BeB4C2N2 (Pnma) / DFT-r2SCAN / K0: 169 GPa
NiWSi (Pnma) / DFT-r2SCAN / K0: 265 GPa
MnFeCo (Cmcm) / DFT-r2SCAN / K0: 145 GPa
BeFe4V2Si (R-3m) / DFT-r2SCAN / K0: 265 GPa
CoLi2 (R-3m) / DFT-r2SCAN / K0: 50 GPa
θ-Ga2Cu / DFT-r2SCAN / K0: 96 GPa
B6P (Cmcm) / DFT-r2SCAN / K0: 207 GPa; vs experiment: B6P (rhombohedral, alpha-boron related, R-3m): bulk modulus = 192 GPa (powder, 300 K, synchrotron X-ray diffraction in diamond anvil cell)
CrHf4C5 (I4/m) / DFT-r2SCAN / K0: 231 GPa
TiVO4 (Amm2) / r2SCAN+U / K0: 203 GPa
LaMn2Ni3 (Cmmm) / DFT-r2SCAN / K0: 106 GPa
Li2VPO4F2 (Pnma) / r2SCAN+U / K0: 68 GPa
IrOsTi3 (Cmcm) / DFT-r2SCAN / K0: 217 GPa